GGA-PBE run on LaAsTe (Pnma, #62), +2.4% (001) biaxial strain finished: strain energy E_s = 11.36 meV atom⁻¹, average in-plane normal stress (+ tensile, − compressive) = 2.552 GPa
DFT-LDA run on cadmium(II) chloride (R-3m, #166), -1.5% (0001) biaxial strain finished: mean atomic volume = 23.1 Å3/atom [experiment: unstrained CdCl2 (R-3m): volume = 24.94 Å³/atom (diffraction)]
GGA-PBEsol run on ZnCoO2 (P3m1, #156), ferromagnetic (0001) planes stacked antiferromagnetically (remark: doubtful) finished: mean density of states in a window of roughly ±0.4 eV centred on E_F = 0.507 states/eV per atom
Stillinger-Weber (force field) run on ZnHgSTe (R3m, #160) finished: Voigt–Reuss–Hill shear modulus = 22.20 GPa, Young's modulus (Voigt–Reuss–Hill average) = 60.66 GPa, elastic stiffness c11 = 113.0 GPa, elastic stiffness c12 = 64.89 GPa, elastic stiffness c13 = 56.50 GPa, elastic stiffness c33 = 100.7 GPa
GGA-PBEsol run on MgCdSSe (Pmm2, #25) finished: formation energy per atom = -0.95 eV per atom
GGA-PBE run on L12 PtFe3 (Pm-3m, #221) finished: a = 3.735 Å, density ρ = 11.55 g/cm³, ⟨d_NN⟩ = 2.641 Å [experiment: a = 3.75 Å (L1_2)]
MACE-MPA-0 (machine-learned potential) run on ZrHfCaBaO6 (I-4, #82), +0.5% (100) biaxial strain finished: mean atomic volume = 14.3 Å3/atom
MACE-MPA-0 (machine-learned potential) run on Sn3Ge2Si (P3m1, #156) finished: Voigt–Reuss–Hill shear modulus = 22.11 GPa, Young's modulus (Voigt–Reuss–Hill average) = 58.90 GPa, elastic stiffness c11 = 92.40 GPa, elastic stiffness c12 = 44.44 GPa, elastic stiffness c13 = 39.56 GPa, elastic stiffness c33 = 94.77 GPa